Calculated properties

Ga4AlP4As in Imm2
functional: r²SCAN
static k value: 11.3

CsH4N2Rb in Pm, (001) in-plane biaxial strain of -1.5%
functional: GGA-PBEsol
static k value: 18.6

chalcopyrite GeP2Zn, (001) in-plane biaxial strain of -0.5%
functional: r²SCAN
static k value: 12.1
lab value: unstrained GeP2Zn (chalcopyrite, I-42d): static permittivity 11.48

Cs2OSb2Te3 in P1
functional: GGA-PBEsol
static k value: 17.3

B2O3S3SrZr in P1
functional: GGA-PBEsol
static k value: 12.8

O2Sr in Cmcm, +2% (001) biaxial strain, out-of-plane dimension fixed
functional: r2SCAN+D3(BJ)
static k value: 6.8

wurtzite SeZn in P6_3mc, ε_[11-20] = -0.5%, uniaxial
functional: GGA-PBEsol
remark: doubtful
static k value: 9.9
lab value: unstrained SeZn (F-43m): static permittivity 9.2 (300 K)

YAlO3 in Pmc21
functional: GGA-PBEsol
static k value: 14.0
lab value: YAlO3 (Pnma): static permittivity 15.7 (at microwave frequency)

BiMg2O6Sb in R-3
functional: r²SCAN
static k value: 25.9

Rb2SiP2 in Ibam
functional: r²SCAN
static k value: 8.7

CdHOBr in P63mc
functional: GGA-PBEsol
static k value: 9.7

AlLuS6Y2 in R3
functional: GGA-PBEsol
static k value: 17.2

CsTlO2 in R-3m
functional: r2SCAN+D3(BJ)-ATM
static k value: 16.0

Al2As4BGa in Pmm2
functional: PBEsol+D4
remark: doubtful
static k value: 13.1

O12Se3Te in P2
functional: r²SCAN
static k value: 12.7

Br2CdClNa in P2_1/m
functional: r²SCAN
static k value: 7.1

MgRb2STe2Zn in Cm
functional: GGA-PBEsol
static k value: 9.5

SrSWO6 in P3
functional: GGA-PBEsol
static k value: 14.7

BaSe2Sr5Te4 in C2/m
functional: r²SCAN
static k value: 11.1

HfO4Ti in I4_1md
functional: r2SCAN+D3(BJ)-ATM
static k value: 183.6
lab value: HfO4Ti (alloy, Pbcn): static permittivity 33 (293 K, dielectric measurement at 1 kHz)

chalcopyrite AgAlSe2 in I-42d
functional: GGA-PBEsol
remark: doubtful
static k value: 9.5

CaSr3S4 in P4/mmm, +3% biaxial strain in the (100) plane
functional: r2SCAN+D3(BJ)-ATM
static k value: 12.4

CuLuO2 in R-3m
functional: GGA-PBEsol
static k value: 11.3

BaO in P6_3mc
functional: r2SCAN+D3(BJ)-ATM
static k value: 15.1
lab value: BaO (Fm-3m): static permittivity 34 (dielectric measurement up to radio frequencies)

AgBa2Br6Li in R3
functional: GGA-PBEsol
static k value: 9.4

KRbSe in P4_2/mmc
functional: GGA-PBEsol
static k value: 6.5

BrF2K3 in Immm, +4.5% strain along the [100] axis, no transverse cell relaxation
functional: GGA-PBEsol
static k value: 6.9

CaWO4 in P2/c, +1.6% biaxial strain in the (100) plane
functional: r²SCAN
static k value: 13.8
lab value: unstrained CaWO4 (I41/a): static permittivity 10 (ceramic, microwave frequency, sintered 1150 C)

15R-CSi, 5 GPa
functional: GGA-PBEsol
static k value: 10.5
lab value: CSi (15R, R3m) at ambient pressure: static permittivity 9.7 (in the basal plane)

Ag2SiS3 in Cc, at 8 GPa
functional: r²SCAN
static k value: 10.1

Rb2AuBr in R-3m, on the lattice of Rb2AuCl
functional: GGA-PBEsol
static k value: 5.4

F8MgSrZn2 in Cmmm, +2.4% (001) biaxial strain, out-of-plane dimension fixed
functional: GGA-PBEsol
static k value: 10.8